Simulation summary

Crystal & Space group & Case & Method & Remark & Result & expt. \\
\hline
B2 NiTi & Pm-3m & at a pressure of 8 GPa & LDA & - & spectral reflectance at 589 nm 33.85 %; index of refraction at 589 nm 3.059; optical constant k at λ = 589 nm 1.422; index of refraction at 193 nm 0.761; optical constant k at λ = 193 nm 1.989 & - \\
Li$_2$InBS$_4$ & Fmm2 & - & LDA & - & calculated band gap E$_g$ 1.54 eV & - \\
HfZr$_3$Ni$_2$Ge$_2$Si$_2$ & Cm & (010) biaxial strain, ε$_∥$ = -4.5%, ε$_⊥$ = 0 & LDA & - & calculated band gap E$_g$ 0.00 eV & - \\
SnPt$_2$SSe$_5$ & P3m1 & ε$_{biax}$ = -2.4% in the (0001) plane & HSE06+D3 & doubtful & calculated band gap E$_g$ 0.99 eV & - \\
C$_{20}$H$_{17}$ClN$_2$O$_4$ & P1 & at a pressure of 4.5 GPa & rVV10 & - & lattice parameter a 5.073 Å; unit cell dimension b 8.800 Å; lattice constant c 8.887 Å; density ρ 1.778 g cm⁻³; average nearest-neighbor distance ⟨d$_{NN}$⟩ 1.167 Å; minimum first-shell distance around O 1.464 Å & C20H17ClN2O4 (P1): a = 5.711, b = 9.011, c = 9.451 Å (single crystal, 296 K, single-crystal X-ray diffraction, on the paper's own axes) \\
SnPbMg$_2$Se$_2$Te$_2$ & P3m1 & (0001) biaxial strain, ε$_∥$ = -3%, ε$_⊥$ = 0 & r2SCAN & - & m$_e$* 0.41 m0 & - \\
Sc$_2$SbSe & R-3m & - & HSE06 & - & lowest zone-center optical phonon frequency (negative if imaginary) 142.1 cm⁻¹ & - \\
La$_5$Ag$_4$Cd & P4/mmm & - & PBEsol & - & atomic volume 26.9 A^3/atom & - \\
Cu4IrNiAl6 & P4mm, #99 & - & SevenNet-l3i5 (machine-learned potential) & - & atomic volume 13.2 A^3/atom & - \\
MgPd$_2$O$_3$ & C2/m & - & PET-OMat-S (machine-learned potential) & - & atomic volume 11.4 A^3/atom & - \\
Cd$_2$LuSbO$_6$ & C2/m & constrained to the Ca$_2$LuSbO$_6$ lattice & HSE06 & - & calculated direct band gap 2.993 eV; median energy of optical excitations 9.786 eV & - \\
Ca3Sc3Si2TaO14 & P321 & - & HSE06 & - & calculated direct band gap 6.300 eV & - \\
W$_3$Mo$_4$ & Fmm2 & - & r2SCAN & - & lattice parameter a 3.162 Å; unit cell dimension b 4.477 Å; lattice constant c 31.29 Å; density ρ 14.03 g cm⁻³; average nearest-neighbor distance ⟨d$_{NN}$⟩ 2.735 Å; minimum first-shell distance around Mo 2.728 Å & - \\
In$_7$P$_4$As$_3$ & R3m & - & PBEsol & - & heat of formation -0.19 eV per atom & - \\
Na$_2$Nb$_2$Se$_3$Te & P3m1 & - & PBEsol & - & elastic Debye temperature θ$_D$ 309.2 K & - \\
Sc$_2$Ni$_4$AlSi$_3$ & P-4m2 & applied [110]–[001] shear of +2.25% & PET-MAD-S 1.6 (machine-learned potential) & - & energy relative to the unstrained structure 1.424 meV atom⁻¹; shearing stress (τ) 1.524 GPa & - \\
AlB2-type CrB2 & P6/mmm & - & SCAN & - & net spin moment 0.68 μ_B/atom & - \\
Mo$_4$S$_3$ & R-3m & - & r2SCAN+rVV10 & - & heat of formation -0.17 eV per atom & - \\
Pd2Si & P-62m & -2% biaxial strain in the (11-20) plane & HISS & - & atomic volume 13.7 A^3/atom & unstrained Pd2Si (P-62m): volume 13.94 Å³/atom (diffraction) \\
C$_6$H$_6$In$_2$F$_2$O$_4$ & P-1 & at a pressure of 1 GPa & DD-RSH-CAM & - & calculated direct band gap 5.844 eV & - \\
Cs$_2$Rb$_2$HgSb$_2$ & R-3m & - & PBEsol & - & m$_e$* 0.27 m0 & - \\
HfSnSe$_2$Te$_2$ & P3m1 & at a pressure of 3 GPa & rev-vdW-DF2 & - & electronic density of states near the Fermi level (within about 0.4 eV) 0.373 states/eV per atom & - \\
Ba3Ti2O7 & Imm2 & - & r2SCAN & doubtful & hole effective mass (harmonic mean over directions) 6.165 m0 & - \\
MgAl2O4 spinel & Fd-3m & +0.75% uniaxial strain along [111] & DSH & - & spectral reflectance at 589 nm 5.100 %; index of refraction at 589 nm 1.583; optical constant k at λ = 589 nm 0.000; index of refraction at 193 nm 1.674; optical constant k at λ = 193 nm 0.000 & unstrained MgAl2O4 (spinel, Fd-3m): refractive index 1.718 (at 589 nm) \\
La$_2$MnPt$_3$As$_4$ & P-4m2 & magnetic ordering: ferromagnetic & r2SCAN & - & heat of formation -1.02 eV per atom & - \\
paramontroseite vanadium dioxide & - & +1% strain applied along the [001] axis & HSE06 & doubtful & calculated band gap E$_g$ 0.82 eV & unstrained VO2 (monoclinic, P21/c): band gap 0.7 eV (low-temperature semiconducting phase) \\
Cd4ZnS5 & R3m & - & mBJ & - & calculated direct band gap 2.660 eV & - \\
Lu$_2$AlNbO$_7$ & Cm & (001) biaxial strain, ε$_∥$ = +1.6%, ε$_⊥$ = 0 & r2SCAN & doubtful & m$_e$* 2.75 m0 & - \\
Fe$_3$CoMn$_2$ & C2/m & - & HSEsol & - & calculated band gap E$_g$ 0.00 eV & - \\
IrNiZn$_6$ & Pmm2 & - & HSE06 & - & calculated band gap E$_g$ 0.00 eV & - \\
C$_{10}$H$_4$F$_2$O$_2$S & Pnma & - & HSE06+D3 & - & m$_e$* 2.61 m0 & - \\
Co$_5$Ir & P4/mmm & ε$_{biax}$ = -1.5% in the (001) plane & OFR2 & - & net spin moment 1.36 μ_B/atom & - \\